Calculated properties

1. Y$_{2}$SrSi$_{3}$O$_{10}$ (P$\bar{1}$): r2SCAN+rVV10 net magnetic moment 0.0 μB/atom
2. CoSi$_{3}$P$_{3}$ (P2$_{1}$): r2SCAN calculated least direct gap 1.61 eV; vs lab value: smallest direct gap 1.63 eV (powder, diffuse reflectance)
3. (010)-oriented NiTeO$_{4}$ surface (P2$_{1}$/c): r2SCAN+U surface energy 1.2 J/m2
4. TiZn4 (I4/m), no spin: r2SCAN formation energy 0.0 eV/atom